{"compound": "Sn3Se2Te", "space_group": "Immm", "method": "DFT-PBE", "remark": "without LO-TO splitting", "highest-frequency Γ mode without LO–TO splitting [cm-1]": 120}
{"compound": "W2Ru", "space_group": "P-3m1", "method": "DFT-PBE", "remark": "without LO-TO splitting", "highest-frequency Γ mode without LO–TO splitting [cm-1]": 176}
{"compound": "BiSbO4", "space_group": "Cmmm", "system": "at 12 GPa", "observed": "BiSbO4 (C2/c) at ambient pressure: highest zone-centre phonon = 783 cm⁻¹ (powder, Raman)", "method": "DFT-PBE", "remark": "without LO-TO splitting", "highest-frequency Γ mode without LO–TO splitting [cm-1]": 728}
{"compound": "ordered CdS0.4Se0.2Te0.4", "space_group": "R3m", "system": "[0001] axis strained uniaxially by -1.5%", "method": "DFT-PBEsol", "remark": "without LO-TO splitting", "highest-frequency Γ mode without LO–TO splitting [cm-1]": 279}
{"compound": "TiPdSi2", "space_group": "Pmc21", "method": "PET-MAD-S 1.6 (machine-learned potential)", "remark": "without LO-TO splitting", "highest-frequency Γ mode without LO–TO splitting [cm-1]": 444}
{"compound": "ZnSiN2", "space_group": "R3m", "method": "MACE-MPA-0+D3(BJ) (machine-learned potential)", "remark": "without LO-TO splitting", "highest-frequency Γ mode without LO–TO splitting [cm-1]": 991}
{"compound": "Sc3InN4", "space_group": "C2/m", "system": "+2.25% biaxial strain in the (001) plane, other dimensions held", "method": "DFT-PBE", "remark": "without LO-TO splitting", "highest-frequency Γ mode without LO–TO splitting [cm-1]": 564}
{"compound": "PbBr2", "system": "isolated sheet", "method": "DFT-PBE", "remark": "without LO-TO splitting", "highest-frequency Γ mode without LO–TO splitting [cm-1]": 134}
{"compound": "KLi2PS4", "space_group": "I-42m", "method": "DFT (LDA)", "remark": "without LO-TO splitting", "highest-frequency Γ mode without LO–TO splitting [cm-1]": 541}
{"compound": "PbTiO3", "space_group": "P4mm", "observed": "highest zone-centre phonon = 794 cm⁻¹ (tetragonal, single crystal, A1(LO3) mode, Raman)", "method": "DFT (LDA)", "remark": "without LO-TO splitting", "highest-frequency Γ mode without LO–TO splitting [cm-1]": 615}
{"compound": "Ba2FeNbO6", "space_group": "P4/mmm", "method": "PET-OMat-S (machine-learned potential)", "remark": "without LO-TO splitting", "highest-frequency Γ mode without LO–TO splitting [cm-1]": 659}
{"compound": "FeSe", "system": "sheet, +1.6% biaxial strain in its plane", "method": "DFT-PBEsol", "remark": "doubtful; without LO-TO splitting", "highest-frequency Γ mode without LO–TO splitting [cm-1]": 337}
{"compound": "β-Sn3N4", "space_group": "P63/m", "method": "PET-OMat-S (machine-learned potential)", "remark": "without LO-TO splitting", "highest-frequency Γ mode without LO–TO splitting [cm-1]": 735}
{"compound": "V6SnSb", "space_group": "Pm-3", "method": "DFT-PBE", "remark": "without LO-TO splitting", "highest-frequency Γ mode without LO–TO splitting [cm-1]": 261}
{"compound": "cubic CaZrO3", "space_group": "Pm-3m", "method": "WC", "remark": "without LO-TO splitting", "highest-frequency Γ mode without LO–TO splitting [cm-1]": 629}
{"compound": "CsCl-type CsAu", "space_group": "Pm-3m", "system": "[001] axis strained uniaxially by +2.4%", "method": "PBE+D4", "remark": "without LO-TO splitting", "highest-frequency Γ mode without LO–TO splitting [cm-1]": 56}
{"compound": "Al2O3", "space_group": "R3m", "system": "[0001] axis strained uniaxially by +2.4%", "observed": "unstrained Al2O3 (corundum, R-3c): highest zone-centre phonon = 751 cm⁻¹ (ceramic, Raman backscattering)", "method": "DFT-PBE", "remark": "without LO-TO splitting", "highest-frequency Γ mode without LO–TO splitting [cm-1]": 837}
{"compound": "ordered ZnS0.5Se0.5", "space_group": "R-3m", "method": "DFT-PBE", "remark": "without LO-TO splitting", "highest-frequency Γ mode without LO–TO splitting [cm-1]": 223}
{"compound": "Al3NPAs", "space_group": "P3m1", "method": "DFT-PBE", "remark": "without LO-TO splitting", "highest-frequency Γ mode without LO–TO splitting [cm-1]": 652}
{"compound": "B2 HfCo", "space_group": "Pm-3m", "method": "DFT-PBE", "remark": "without LO-TO splitting", "highest-frequency Γ mode without LO–TO splitting [cm-1]": 170}
{"compound": "InGaNAs", "space_group": "Pmm2", "method": "DFT-PBEsol", "remark": "without LO-TO splitting", "highest-frequency Γ mode without LO–TO splitting [cm-1]": 442}
{"compound": "ordered BiSbSe1.5Te1.5", "space_group": "Cm", "method": "PET-MAD-S 1.6+D3(BJ) (machine-learned potential)", "remark": "without LO-TO splitting", "highest-frequency Γ mode without LO–TO splitting [cm-1]": 190}
{"compound": "Pt2NBr", "space_group": "P-4m2", "method": "optB88-vdW", "remark": "without LO-TO splitting", "highest-frequency Γ mode without LO–TO splitting [cm-1]": 644}
{"compound": "LaBiFe2O6", "space_group": "R32", "method": "SevenNet-0 (machine-learned potential)", "remark": "without LO-TO splitting", "highest-frequency Γ mode without LO–TO splitting [cm-1]": 577}
{"compound": "SrMgF4", "space_group": "P4/nmm", "method": "PET-MAD-S 1.6 (machine-learned potential)", "remark": "without LO-TO splitting", "highest-frequency Γ mode without LO–TO splitting [cm-1]": 464}
{"compound": "ScInGaBN4", "space_group": "P2/m", "method": "DFT-PBEsol", "remark": "without LO-TO splitting", "highest-frequency Γ mode without LO–TO splitting [cm-1]": 1628}
{"compound": "KCdSb", "space_group": "P4/nmm", "system": "-1.5% uniaxial strain along [110]", "method": "AM05", "remark": "without LO-TO splitting", "highest-frequency Γ mode without LO–TO splitting [cm-1]": 144}
{"compound": "Si2GeN4", "space_group": "P21/m", "system": "+2% uniaxial strain along [010]", "method": "DFT-PBEsol", "remark": "without LO-TO splitting", "highest-frequency Γ mode without LO–TO splitting [cm-1]": 999}
{"compound": "ordered Hg0.5Cd0.5Se", "space_group": "P3m1", "system": "at 2 GPa", "method": "MACE-MPA-0 (machine-learned potential)", "remark": "without LO-TO splitting", "highest-frequency Γ mode without LO–TO splitting [cm-1]": 172}
{"compound": "SiGe5", "space_group": "I-4m2", "system": "at 1.5 GPa", "method": "DFT (LDA)", "remark": "without LO-TO splitting", "highest-frequency Γ mode without LO–TO splitting [cm-1]": 410}
{"compound": "WSeTe", "system": "sheet, +0.75% uniaxial strain along a shortest lattice vector", "method": "DFT-PBEsol", "remark": "without LO-TO splitting", "highest-frequency Γ mode without LO–TO splitting [cm-1]": 282}
{"compound": "SrTiO2Se", "space_group": "Pmm2", "system": "at 5 GPa", "method": "PET-OMat-S (machine-learned potential)", "remark": "without LO-TO splitting", "highest-frequency Γ mode without LO–TO splitting [cm-1]": 748}